DFT results

1. monoclinic Ag$_{4}$Na in P2$_{1}$/m, no. 11: DFT (r2SCAN) formation energy 0.04 eV/atom
2. orthorhombic CuCs$_{2}$AsSe$_{4}$ in Fddd, no. 70: r²SCAN+rVV10 formation energy -0.72 eV/atom
3. orthorhombic Pt$_{2}$CuNaO$_{6}$ in Cmmm, no. 65: DFT (r2SCAN) formation energy -0.86 eV/atom
4. monoclinic NaPS$_{3}$ in Cc, no. 9: hybrid DFT (HSE06) formation energy -0.64 eV/atom
5. tetragonal CdMg$_{4}$S$_{5}$ in I4/mmm, no. 139: HSEsol formation energy -1.42 eV/atom
6. orthorhombic BeRbP in Cmcm, no. 63: r²SCAN+rVV10 formation energy -0.35 eV/atom
7. tetragonal CsCl$_{2}$ in I4/mmm, no. 139: DFT (r2SCAN) formation energy -1.57 eV/atom
8. orthorhombic CrTlBrCl$_{2}$ in Cmcm, no. 63: DFT (r2SCAN) formation energy -1.23 eV/atom
9. Sr2AuAs in P21/m: DFT (r2SCAN) formation energy -1.13 eV/atom
10. triclinic PtBrCl in P-1, no. 2: r²SCAN+rVV10 formation energy -0.42 eV/atom
11. hexagonal MoRbCsO$_{4}$ in P6$_{3}$mc, no. 186: DFT (PBE) formation energy -2.11 eV/atom
12. cubic SnNi$_{2}$Mg in Fm-3m, no. 225: DFT (PBE) formation energy -0.27 eV/atom
13. tetragonal MnSe in P4/nmm, no. 129: DFT (PBE) formation energy -0.40 eV/atom; vs expt.: MnSe (Fm-3m): formation enthalpy -0.85 eV/atom (powder, vapour decomposition)
14. hexagonal KV$_{3}$O$_{12}$Se$_{2}$ in P6$_{3}$, no. 173: r²SCAN+rVV10 formation energy -1.98 eV/atom
15. K2Hg5Cl12 in F-43m: r²SCAN+rVV10 formation energy -0.96 eV/atom
16. tetragonal MnVSb in P4/nmm, no. 129: DFT (r2SCAN) formation energy -0.27 eV/atom